Q: What does HSEsol give for Sn4S5TeSe2 in Cm?
A: The calculated smallest direct gap is 0.684 eV.

Q: What does HSE06@PBE give for 6H-CdI2 in P-3m1 ((0001)-plane biaxial strain: -3%)?
A: The calculated smallest direct gap is 3.064 eV.
When CdI2 (P63mc) is measured, the smallest direct gap is 3.8 eV (at an unstated temperature, by optical reflectivity, on a single crystal).